Computed values

Within r2SCAN meta-GGA, CaScSi2 [Amm2] (remark: metallic, and in good metals electrons carry most of the heat) is found to have a K/μ of 1.39, a speed of longitudinal sound waves of 7.20 km s⁻¹, a transverse elastic wave velocity vt of 4.36 km s⁻¹, an average sound speed v_avg of 4.82 km s⁻¹, a Debye characteristic temperature of 523 K and a minimum lattice thermal conductivity of 1.2 W m-1 K-1. ScCoSi3 [I4mm] was studied in r2SCAN meta-GGA, where its ρλ along the worst axis equals 18.9 ×10⁻¹⁶ Ω m². Within r2SCAN meta-GGA, Sc₃NiC₄ [Immm, no. 71] is found to have a Vzz at the Ni nucleus of -4.47 ×10²¹ V/m², an EFG asymmetry parameter η at the Ni site of 0.43, a magnitude of the Ni quadrupole coupling constant of 17.5 MHz, a highest ν_NQR(Ni) of 9.02 MHz, a Vzz at the C nucleus of -1.25 ×10²¹ V/m² and an EFG asymmetry parameter η at the C site of 0.38. Within r²SCAN shifted to the HSE06 gap, NaPrO₂ [I4₁/amd, no. 141] (remark: 4f levels left out) is found to have a direct-transition absorption onset at α = 1 × 10⁴ cm⁻¹ of 4.97 eV, a calculated absorption threshold measured from the band-gap energy of 0.23 eV, a direct-transition absorption onset at α = 10 × 10⁴ cm⁻¹ of 5.91 eV, a direct absorption coefficient at 589 nm of 0.00 per μm and an ideal PCE at 0.5 μm absorber thickness (direct transitions only) of 0.0 %. Within r2SCAN meta-GGA, Zr₂Zn₂Al [P4/mbm, no. 127] is found to have a reflectivity at 450 nm of 50 %, a reflectivity at 550 nm of 56 %, a reflectivity at 633 nm of 54 % and a reflectivity at 650 nm of 54 %. In the lab, InF3 (R-3c) shows a band gap of 8.2 eV. Within HSE06 hybrid DFT, InF₃ [Im3̄, no. 204] is found to have a calculated band gap of 6.4 eV. Na₂UW₂O₁₀ [P1̄, no. 2] was studied in r2SCAN meta-GGA, where its hole mass 23° off the bc-plane normal equals 3.2 m_e, its effective hole mass along a direction 5 degrees from the crystallographic b axis equals 4.2 m_e and its m* of holes at 20° from the normal to (001) equals 4.5 m_e. Tl2CuCdF6 [I4/mmm] was studied in HSE06 hybrid DFT, where its largest sphere-integrated Cu moment magnitude equals 0.83 μ_B. HgZn3S4 [P-43m] was studied in r2SCAN meta-GGA, where its density-of-states mass of conduction electrons equals 0.17 m_e, its effective DOS Nc (T = 300 K) equals 1.7e+18 cm^-3, its energy of the next conduction band above the lowest one equals 1.58 eV, its effective mass (holes) equals 0.89 m_e, its DOS effective mass m*_DOS (holes) equals 2.7 m_e and its effective DOS Nv (T = 300 K) equals 1.1e+20 cm^-3. Within r2SCAN meta-GGA, Y2CuGa [P4/mmm] is found to have a partial DOS of Y 4d states at EF per eV and Y atom of 0.83, a partial DOS of Cu 3d states at EF per eV and Cu atom of 0.12, a partial DOS of Ga 4s states at EF per eV and Ga atom of 0.027 and a partial DOS of Ga 4p states at EF per eV and Ga atom of 0.37. Within r2SCAN meta-GGA, NaYS₂ [R3̄m, no. 166] is found to have a K/μ of 1.48, a speed of longitudinal sound waves of 5.39 km s⁻¹, a transverse elastic wave velocity vt of 3.21 km s⁻¹, an average sound speed v_avg of 3.56 km s⁻¹, a Debye characteristic temperature of 374 K and a minimum lattice thermal conductivity of 0.82 W m-1 K-1. RhSBr [C2/m, no. 12] was studied in r²SCAN + spin-orbit coupling, where its spin splitting of the valence band equals 0.00 meV, its k-linear spin-splitting coefficient of the valence band equals 0.00 eV Å, its conduction-electron spin splitting equals 0.00 meV and its spin-splitting coefficient αCB equals 0.00 eV Å. La5Ni2Zn [I4/mcm] was studied in r2SCAN meta-GGA, where its bulk elastic modulus equals 40 GPa. Ca₃Fe₂Si₄O₁₄ [C2/c, no. 15] was studied in HSE06 hybrid DFT, where its calculated band gap equals 3.3 eV. Within r²SCAN+rVV10, K₂IrBr₆ [C2/m, no. 12] is found to have a ΔEf of -1.1 eV atom⁻¹. Within r²SCAN+U, MnTa₂O₆ [Pbcn, no. 60] is found to have an avg. Bader charge (Mn) of 1.62 e, an avg. Bader charge (Ta) of 2.99 e and an avg. Bader charge (O) of -1.27 e. Within r2SCAN meta-GGA, CeNiB₄ [I4/mmm, no. 139] is found to have an unscreened plasma frequency of 2.04 eV, a vF,rms of 1.50 ×10⁵ m/s, a λ × ρ0 of 19.2 ×10⁻¹⁶ Ω m², a lowest Drude plasma frequency of 1.98 eV, a Drude plasma energy (maximum over directions) of 2.17 eV and a ρ0λ along the best axis of 17.6 ×10⁻¹⁶ Ω m². Ac₂AsH₂Cl [P3̄m1, no. 164] was studied in r2SCAN meta-GGA, where its ΔEf equals -1.5 eV atom⁻¹. Eu₄Sb₂O [I4/mmm, no. 139] was studied in r²SCAN+rVV10, where its unscreened plasma frequency equals 0.49 eV, its vF,rms equals 2.06 ×10⁵ m/s, its λ × ρ0 equals 454 ×10⁻¹⁶ Ω m², its lowest Drude plasma frequency equals 0.46 eV, its Drude plasma energy (maximum over directions) equals 0.53 eV and its ρ0λ along the best axis equals 430 ×10⁻¹⁶ Ω m². Within r2SCAN meta-GGA, Na₃Y₃PdO₈ [R3̄m, no. 166] is found to have an avg. Bader charge (Na) of 0.87 e, an avg. Bader charge (Y) of 2.17 e, an avg. Bader charge (Pd) of 1.38 e and an avg. Bader charge (O) of -1.31 e. Within r²SCAN+rVV10, KCdGeAs2 [P-1] is found to have a number of electrons in occupied 4p states per Ge atom of 2.5, a number of electrons in occupied 4s states per As atom of 1.7, a barycentre of the filled part of the As 4s band referenced to the valence band edge Ev of -10.19 eV, a number of electrons in occupied 4p states per As atom of 4.1 and a barycentre of the filled part of the As 4p band referenced to the valence band edge Ev of -2.15 eV. Within r2SCAN meta-GGA, Sc2InP [R-3m] (remark: metallic, and in good metals electrons carry most of the heat) is found to have a K/μ of 1.77, a speed of longitudinal sound waves of 5.35 km s⁻¹, a transverse elastic wave velocity vt of 3.04 km s⁻¹, an average sound speed v_avg of 3.38 km s⁻¹, a Debye characteristic temperature of 359 K and a minimum lattice thermal conductivity of 0.81 W m-1 K-1. When La3Ni2O7 (Cmcm) is measured, the volume is 12.56 Å³/atom (diffraction). Within r²SCAN+U, tetragonal La₃Ni₂O₇ is found to have a mean atomic volume of 13 A^3/atom. Ba₄InTaO₈ [Cmmm, no. 65] was studied in r²SCAN shifted to the HSE06 gap, where its a-axis refractive index at 589 nm equals 2.00, its b-axis refractive index at 589 nm equals 2.04 and its c-axis refractive index at 589 nm equals 2.00. Zr6CuIn2 [P-62m] was studied in r2SCAN meta-GGA, where its partial DOS of Zr 4d states at EF per eV and Zr atom equals 1.22, its partial DOS of Cu 3d states at EF per eV and Cu atom equals 0.16, its partial DOS of In 5s states at EF per eV and In atom equals 0.022 and its partial DOS of In 5p states at EF per eV and In atom equals 0.37. EuAg₂SnS₄ [I222, no. 23] was studied in r2SCAN meta-GGA, where its calculated band gap equals 0.3 eV. AgBi₂NbO₆ [P2₁/c, no. 14] was studied in r2SCAN meta-GGA, where its Vzz at the Ag nucleus equals 18.2 ×10²¹ V/m², its EFG asymmetry parameter η at the Ag site equals 0.96, its Vzz at the Bi nucleus equals -46.3 ×10²¹ V/m², its EFG asymmetry parameter η at the Bi site equals 0.26, its magnitude of the Bi quadrupole coupling constant equals 472 MHz and its highest ν_NQR(Bi) equals 78.2 MHz. Within r2SCAN meta-GGA, Nb₂NiIr₅ [Amm2, no. 38] is found to have a mean atomic volume of 14 A^3/atom. Within r2SCAN meta-GGA, Zr₂RhPt₃Si₄ [P4̄m2, no. 115] is found to have an interband contribution to ε2 at 3 eV of 17 and an interband contribution to ε2 at 5 eV of 8.5. Within r²SCAN + spin-orbit coupling, CaWN₃ [C2/m, no. 12] is found to have a r2SCAN gap with SOC of 0.84 eV. Na₂LiBi [P6₃/mmc, no. 194] was studied in r²SCAN+rVV10, where its average atomic basin volume of sodium from Bader analysis equals 11.6 Å3, its average atomic basin volume of lithium from Bader analysis equals 4.8 Å3 and its average atomic basin volume of bismuth from Bader analysis equals 79.5 Å3. NaAlTi₃O₈ [Cm, no. 8] was studied in r²SCAN shifted to the HSE06 gap, where its b-axis refractive index at 589 nm equals 2.15, its n(589 nm) at 8° from the a axis equals 2.16 and its index of refraction at 589 nm almost perpendicular to the ab-plane equals 2.22.